First-principles data

manganese cobalt hydride MnCo2H3 (space group Immm) by r²SCAN -> largest site-resolved magnetic moment 2.97 μB, magnetization 0.00 T, absolute value of the spin polarization at E_F 0.0 %, energy gain of the FM state over the most stable alternative spin configuration -4.9 meV per magnetic atom
intermetallic MnCoGa2 (space group I4/mmm) by r²SCAN -> largest site-resolved magnetic moment 3.53 μB, magnetization 0.00 T, absolute value of the spin polarization at E_F 0.0 %, energy gain of the FM state over the most stable alternative spin configuration -36 meV per magnetic atom [measured: MnCoGa2 (Fm-3m): saturation moment per atom 0.335 μB (5 K, magnetometry)]
Cl5NRb2V (space group I4/mmm) by r²SCAN+rVV10 -> largest site-resolved magnetic moment 1.30 μB, magnetization 0.00 T
yttrium iron iodide YFeI (space group P-3m1) by r²SCAN+rVV10 (remark: the magnetic order is undecided) -> largest site-resolved magnetic moment 1.82 μB, magnetization 0.17 T, absolute value of the spin polarization at E_F 64 %, energy gain of the FM state over the most stable alternative spin configuration 0.0 meV per magnetic atom
N2TeU2 (space group I4/mmm) by r²SCAN+rVV10 -> largest site-resolved magnetic moment 1.58 μB
Heusler Au2GdIn by GGA-PBE -> largest site-resolved magnetic moment 6.96 μB, magnetization 0.00 T, absolute value of the spin polarization at E_F 0.0 %, energy gain of the FM state over the most stable alternative spin configuration 0.0 meV per magnetic atom
intermetallic Hf2CuZn (space group Fm-3m) by r²SCAN -> largest site-resolved magnetic moment 0.25 μB, magnetization 0.16 T, absolute value of the spin polarization at E_F 73 %, energy gain of the FM state over the most stable alternative spin configuration 19 meV per magnetic atom
magnesium chromium hafnium nitride MgCr3HfN5 (space group P2_1/m) by r²SCAN -> largest site-resolved magnetic moment 2.38 μB, energy gain of the FM state over the most stable alternative spin configuration -166 meV per magnetic atom
chromium vanadium oxide CrV3O6 (space group P1) by r²SCAN+U (remark: the magnetic order is undecided) -> largest site-resolved magnetic moment 2.38 μB, magnetization 0.00 T
MnFeAsTe (space group Pmm2) by r²SCAN+rVV10 -> largest site-resolved magnetic moment 3.65 μB, magnetization 0.00 T, energy gain of the FM state over the most stable alternative spin configuration -307 meV per magnetic atom
Fe3AlO6 (space group P-31c) by r²SCAN+U -> largest site-resolved magnetic moment 3.97 μB, magnetization 0.59 T, energy gain of the FM state over the most stable alternative spin configuration -191 meV per magnetic atom
CrTa3O6 (space group P63/mcm) by GGA-PBE -> largest site-resolved magnetic moment 2.45 μB, magnetization 0.00 T, absolute value of the spin polarization at E_F 0.0 %, energy gain of the FM state over the most stable alternative spin configuration -7 meV per magnetic atom
Li2MnSiO4 (lithium manganese silicate) (space group Cmc2_1) by r²SCAN+U -> largest site-resolved magnetic moment 4.05 μB, magnetization 0.00 T, energy gain of the FM state over the most stable alternative spin configuration -1.8 meV per magnetic atom
Mn2Fe2PdZn (space group P4/nmm) by r²SCAN -> largest site-resolved magnetic moment 3.86 μB, magnetization 0.00 T, absolute value of the spin polarization at E_F 0.0 %, energy gain of the FM state over the most stable alternative spin configuration -140 meV per magnetic atom
gadolinium ruthenium tin boride GdRu6SnB2 (space group P4/mmm) by GGA-PBE -> largest site-resolved magnetic moment 6.95 μB, magnetization 0.53 T, absolute value of the spin polarization at E_F 16 %, energy gain of the FM state over the most stable alternative spin configuration 3 meV per magnetic atom
CoFeF6 (space group R-3) by GGA-PBE -> largest site-resolved magnetic moment 3.72 μB, magnetization 0.11 T, energy gain of the FM state over the most stable alternative spin configuration -78 meV per magnetic atom
Cr5CsS6Te2 (space group C2/m) by GGA-PBE -> largest site-resolved magnetic moment 2.52 μB, magnetization 0.00 T, energy gain of the FM state over the most stable alternative spin configuration -33 meV per magnetic atom
manganese ruthenium bromide MnRuBr5 (space group C2) by r²SCAN+U+rVV10 -> largest site-resolved magnetic moment 4.45 μB, magnetization 0.00 T, energy gain of the FM state over the most stable alternative spin configuration -27 meV per magnetic atom
h-lithium manganese borate by GGA-PBEsol -> largest site-resolved magnetic moment 3.91 μB, magnetization 0.00 T, energy gain of the FM state over the most stable alternative spin configuration -52 meV per magnetic atom
cesium iron oxide CsFe3O4 (space group P-42c) by r²SCAN+U -> largest site-resolved magnetic moment 3.70 μB, magnetization 0.21 T, energy gain of the FM state over the most stable alternative spin configuration -154 meV per magnetic atom
KCuFeF6 (space group Cc) by HSE06 -> largest site-resolved magnetic moment 4.08 μB, magnetization 0.00 T, energy gain of the FM state over the most stable alternative spin configuration -36 meV per magnetic atom
barium europium titanium oxide BaEu2TiO5 (space group Immm) by r²SCAN -> largest site-resolved magnetic moment 6.54 μB, magnetization 1.23 T, absolute value of the spin polarization at E_F 100 %, energy gain of the FM state over the most stable alternative spin configuration 11 meV per magnetic atom
molybdenum cobalt phosphide MoCoP (space group P-62m) by r²SCAN -> largest site-resolved magnetic moment 0.23 μB, magnetization 0.06 T, absolute value of the spin polarization at E_F 21 %, energy gain of the FM state over the most stable alternative spin configuration 1.7 meV per magnetic atom
V4FeIrSi2 (space group Pm) by r²SCAN -> largest site-resolved magnetic moment 2.03 μB, magnetization 0.16 T, absolute value of the spin polarization at E_F 4 %
intermetallic Mn2PtGa (space group P4/mmm) by r²SCAN -> largest site-resolved magnetic moment 3.94 μB, magnetization 0.00 T, absolute value of the spin polarization at E_F 0.0 %, energy gain of the FM state over the most stable alternative spin configuration -67 meV per magnetic atom
cesium rubidium vanadium hydride CsRbV2H6 (space group P-6m2) by r²SCAN+rVV10 -> largest site-resolved magnetic moment 1.68 μB, magnetization 0.00 T, energy gain of the FM state over the most stable alternative spin configuration -316 meV per magnetic atom
LaGdAu (space group Amm2) by r²SCAN -> largest site-resolved magnetic moment 7.30 μB, magnetization 0.00 T, absolute value of the spin polarization at E_F 0.0 %, energy gain of the FM state over the most stable alternative spin configuration -21 meV per magnetic atom
cobalt iron chloride CoFeCl5 (space group C2/m) by r²SCAN+U -> largest site-resolved magnetic moment 4.05 μB, magnetization 0.00 T, energy gain of the FM state over the most stable alternative spin configuration -1 meV per magnetic atom
LiMnO5P (space group R32) by r²SCAN+U -> largest site-resolved magnetic moment 2.45 μB, magnetization 0.00 T, energy gain of the FM state over the most stable alternative spin configuration -4 meV per magnetic atom
B1 cerium phosphide by r²SCAN (remark: the magnetic order is undecided) -> largest site-resolved magnetic moment 0.87 μB, magnetization 0.20 T, absolute value of the spin polarization at E_F 86 %, energy gain of the FM state over the most stable alternative spin configuration 2 meV per magnetic atom [measured: ordered moment 0.8 μB (for Ce)]
Ca2MnWO6 (space group P21/c) by r²SCAN -> largest site-resolved magnetic moment 4.10 μB, magnetization 0.00 T, energy gain of the FM state over the most stable alternative spin configuration -20 meV per magnetic atom [measured: ordered moment 4.91 μB (for Mn, 1.9 K, neutron powder diffraction)]
Mn3(BO3)2 (manganese orthoborate) (space group R32) by r²SCAN+U -> largest site-resolved magnetic moment 4.28 μB, magnetization 0.00 T, energy gain of the FM state over the most stable alternative spin configuration -82 meV per magnetic atom